First-principles data

A15 Mo3Pt (Pm-3n, No. 223) by DFT (r2SCAN) => volume 15.5 Å³/atom; vs expt.: volume = 15.50 Å³/atom (diffraction)
Ba2AgO2F (R-3m) by DFT (PBEsol) => volume 22.0 Å³/atom
WZ indium phosphide, +1% axial strain in the [1-100] direction by MACE-MPA-0 (machine-learned potential) => volume 26.8 Å³/atom; vs expt.: unstrained InP (F-43m): volume = 25.27 Å³/atom (diffraction)
MgNb2Ni3 (P4/mmm, No. 123), -0.8% equibiaxial strain in (001) by DFT (PBEsol) => volume 13.6 Å³/atom
ordered FrAuSe0.25S0.75 (Imm2, No. 44) by DFT (PBEsol) => volume 34.9 Å³/atom
Cd4Zn3S6Se (R3m, No. 160), at p = 2 GPa by DFT (PBEsol) => volume 22.0 Å³/atom
Ge2Sn (I-4m2) by DFT (PBEsol) => volume 26.7 Å³/atom
Mg2Al2S3Te2 (P-3m1, No. 164), at p = 4.5 GPa by r2SCAN+D4 => volume 21.9 Å³/atom
ordered Mg0.2Zn0.8Se (I-4m2, No. 119) by r2SCAN+rVV10 => volume 23.1 Å³/atom
TiPt5 (Cmmm, No. 65) by r2SCAN+rVV10 => volume 15.0 Å³/atom
tin triphosphide (R-3m, No. 166) by DFT (PBEsol) => volume 20.3 Å³/atom; vs expt.: volume = 20.65 Å³/atom (diffraction)
PdNiIn3 (P3m1, No. 156) by DFT (PBEsol) => volume 18.5 Å³/atom
VMnAl (I4mm) by MACE-MPA-0 (machine-learned potential) => volume 12.9 Å³/atom
TiSiC2 (P63mc, No. 186) by DFT (r2SCAN) => volume 11.7 Å³/atom
magnesium silicide (Fm-3m, No. 225) by DFT (LDA) => volume 20.4 Å³/atom; vs expt.: volume = 21.34 Å³/atom (diffraction)
HfSnS4 (P3m1), +4.5% uniaxial strain along [1-100] by rVV10 => volume 23.9 Å³/atom
Ba2SnBiO6 (Fm-3m) by vdW-DF-cx => volume 15.9 Å³/atom
In2AsN (P4/mmm, No. 123), at p = 8 GPa by PET-OMat-S (machine-learned potential) => volume 17.4 Å³/atom
ordered CaSe0.5Te0.5 (P-6m2, No. 187) by DFT (PBEsol) => volume 34.9 Å³/atom
Co3Ge (Pm-3m, No. 221) by PET-OMat-S (machine-learned potential) => volume 11.4 Å³/atom
ordered In0.2Al0.8As0.8P0.2 (R3m, No. 160) by GFN1-xTB (tight binding) => volume 22.5 Å³/atom
Ta3Te2 (I4/mmm) by vdW-DF3-opt2 => volume 22.3 Å³/atom
gallium monoxide (Immm, No. 71), +4.5% equibiaxial strain in (001) by PET-OMat-S (machine-learned potential) => volume 15.0 Å³/atom
Zr2N2O (I4/mmm, No. 139) by hybrid DFT (HSE06) => volume 17.6 Å³/atom
Ti2NiSi2 (P4/mbm) by DFT (LDA) => volume 13.3 Å³/atom
Mn2Fe3 (Fmmm) by PET-OMat-S (machine-learned potential) => volume 11.3 Å³/atom
K4H2ClBr (P2/m, No. 10), -3% equibiaxial strain in (001) by r2SCAN+D4 => volume 27.1 Å³/atom
SrO2 (Cmcm), -1% biaxial strain in the (001) plane by DFT (PBEsol) => volume 16.8 Å³/atom; vs expt.: unstrained SrO2 (I4/mmm): volume = 13.76 Å³/atom (diffraction)
ordered Sc0.5In0.25Al0.25N (Cmmm, No. 65), -1% equibiaxial strain in (100) by DFT (LDA) => volume 10.5 Å³/atom
KNa2AuS2 (Pnnm, No. 58) by hybrid DFT (HSE06) => volume 28.5 Å³/atom
ordered Mg0.75Zn0.25O (P-6m2, No. 187), +1.5% equibiaxial strain in (0001) by DFT (PBEsol) => volume 11.3 Å³/atom
Mn4CN (Fdd2, No. 43) by DFT (PBEsol) => volume 9.3 Å³/atom